Na2ZnSe2 (Ibam): calculated and measured properties

Band gap. Calculations give 1.80 eV with DFT-PBE, 2.88 eV with DFT-HSE06, 3.54 eV with PBE0@PBE, 1.83 eV with DFT-PBEsol, 3.67 eV with DD-RSH-CAM with spin-orbit coupling, 2.67 eV with HSE06@PBE, 1.70 eV with DFT (LDA), 2.54 eV with r²SCAN+rVV10, 3.72 eV with mBJ, 3.57 eV with G0W0 with spin-orbit coupling and 2.54 eV with DFT-r2SCAN. In the lab it is 2.9 eV (powder, diffuse reflectance).